Calculated properties

Measurements on unstrained Cd0.8Zn0.2Te (alloy, F-43m) find a band gap of 1.57 eV (300 K, optical transmission cut-on).
Q: What does optB88-vdW give for orthorhombic ordered Cd0.8Zn0.2Te [#44] (biaxially strained by -1.5% in the (001) plane)?
A: The computed energy band gap is 0.57 eV.

Task: estimate the MACE-MPA-0 (machine-learned potential) result for tetragonal TiCo2PdSi8 [#123].
Answer: polycrystalline shear modulus in the Voigt-Reuss-Hill approximation 49.75 GPa, aggregate Young's modulus Y (VRH) 133.7 GPa, elastic constant C11 189.2 GPa, elastic constant C12 93.57 GPa, elastic constant C13 131.5 GPa and elastic constant C33 211.1 GPa

Task: estimate the DFT-PBE result for orthorhombic TiSi [#65] (biaxially strained by +0.5% in the (010) plane).
Answer: V/N 14.7 Å³/atom

Q: What does MACE-MPA-0 (machine-learned potential) give for a 2D form of CoBrCl (in-plane strain: +1%, biaxial)?
A: The lowest optical phonon frequency at Γ (imaginary shown as negative) is 69.76 1/cm.

Q: What does PET-OMat-S (machine-learned potential) give for TiNbMo2 [Imm2] (+0.8% uniaxial strain along [100])?
A: The elastic strain energy is 0.665 meV per atom and the stress along the uniaxial loading direction (positive for tension) is 1.634 GPa.

In the lab, GaSb (zincblende, F-43m) at ambient pressure shows a bulk modulus of 57 GPa.
Q: What does PBE+D3(BJ) give for GaSb (P = 4 GPa)?
A: The K_0 is 69 GPa.

Q: What does DFT-PBE give for TiSn3O8 [Immm]?
A: The V/N is 12.1 Å³/atom.

Q: What does DFT-PBEsol give for tetragonal ordered CuGa0.5Al0.5Te2 [#82] (biaxially strained by +0.5% in the (001) plane)?
A: The strain component in the direction normal to (001) is -0.581 %.

Q: What does DFT-PBEsol give for tetragonal In2Te5 [#87]?
A: The Debye characteristic temperature from elastic data is 160.3 K.

Task: estimate the PET-OMAD-S (machine-learned potential) result for In4PO4I [C2/m] (+1% uniaxial strain along [100]).
Answer: V/N 18.9 Å³/atom

Task: estimate the HSE06@PBE result for rhombohedral Ba2OS [#166] (biaxially strained by -1% in the (0001) plane).
Answer: computed minimum direct band gap 3.109 eV

In the lab, PVO4 (Cmcm) shows a volume of 10.65 Å³/atom (diffraction).
Task: estimate the DFT-r2SCAN result for CrVO4-type PVO4 [#63] (magnetic ordering: ferromagnetic).
Answer: V/N 10.8 Å³/atom

Q: What does rev-vdW-DF2 give for orthorhombic SiSe2?
A: The reciprocal of the direction-averaged inverse hole effective mass is 1.216 mₑ.

Task: estimate the PBE+D3(BJ) result for InGaNSb [P3m1].
Answer: heat of formation 0.11 eV per atom

Experiment gives unstrained SnO2 (rutile, P42/mnm) a band gap of 3.8 eV (powder, UV-vis-NIR diffuse reflectance).
Q: What does HSE06@PBE give for anatase-type SnO2 (-3% axial strain along [110] at fixed cross-section)?
A: The computed minimum direct band gap is 3.919 eV.

Q: What does PET-OMat-S (machine-learned potential) give for CsAg3O2 [P-3m1] (+0.8% biaxial strain in the (0001) plane)?
A: The elastic strain energy is 0.466 meV per atom and the ⟨σ_∥⟩ (tension positive) is 0.330 GPa.

As measured, unstrained LiTaO3 (R3c) has a volume of 10.56 Å³/atom (diffraction).
Task: estimate the DFT-PBEsol result for ferroelectric LiTaO3 [#161] (ε_[0001] = -1.6%, uniaxial).
Answer: V/N 10.4 Å³/atom

Q: What does MACE-MPA-0 (machine-learned potential) give for orthorhombic ordered Ba0.5Sr0.5ZrO3 [#25] (biaxially strained by -0.75% in the (001) plane)?
A: The V/N is 15.0 Å³/atom.

Q: What does MACE-MPA-0 (machine-learned potential) give for monoclinic RhCu2Al6 [#12] (P = 15 GPa)?
A: The V/N is 14.9 Å³/atom.

Measurements on unstrained Pd0.5Co0.5 (alloy) find a band gap of 0 eV (metallic, no gap).
Q: What does RPBE give for trigonal CoPd [#156] (biaxially strained by +2% in the (11-20) plane)?
A: The computed energy band gap is 0.00 eV.

Q: What does DFT-PBEsol give for PbRu2SnO6 [P4/mmm]?
A: The electron spin polarization in an energy window around E_F is -4.40 %.

Q: What does DFT-PBE give for trigonal CdHgBeTe3 [#156] (ε_[1-100] = -1.5%, uniaxial)?
A: The V/N is 31.4 Å³/atom.

Task: estimate the DFT (LDA) result for trigonal ordered Cd0.5Zn0.5O [#156].
Answer: V/N 13.4 Å³/atom

Task: estimate the DFT-PBEsol result for tetragonal MnFePtNi9 [#99].
Answer: V/N 11.0 Å³/atom

Q: What does DFT-PBEsol give for tetragonal Fe2CoPd [#123] (remark: doubtful)?
A: The Fermi-surface average of v_F is 3.694 10⁵ m/s.

In experiments on Ga2O3 (R-3c), the smallest direct gap is 5.3 eV (α (corundum)).
Task: estimate the GW (G0W0 from PBE) result for alpha-Ga2O3.
Answer: computed minimum direct band gap 4.753 eV

Task: estimate the DFT-PBEsol result for orthorhombic ordered PdIn0.5Al1.5 [#42] (biaxially strained by +1% in the (100) plane).
Answer: N(E) within ~0.2 eV of E_F 0.404 states/eV per atom and ⟨σ_∥⟩ (tension positive) 1.688 GPa

Task: estimate the DFT-PBEsol result for trigonal TiTaN2 [#156].
Answer: V/N 12.3 Å³/atom

Q: What does DFT-r2SCAN give for monoclinic ordered WNbGe0.5Si3.5 [#6]?
A: The N(E) within ~0.4 eV of E_F is 0.248 states/eV per atom.

Q: What does DFT-PBEsol give for tetragonal Sr2MnFeO6 [#123] (biaxially strained by +1.5% in the (001) plane)?
A: The V/N is 11.1 Å³/atom.

Task: estimate the non-SCC DFTB (tight binding) result for alpha-cristobalite SiO2 [P41212].
Answer: energy relative to the P3221 phase 1.77 meV per atom

Q: What does PET-OMat-S (machine-learned potential) give for tetragonal RuNiSi3 [#107]?
A: The lowest optical phonon frequency at Γ (imaginary shown as negative) is 110.5 1/cm.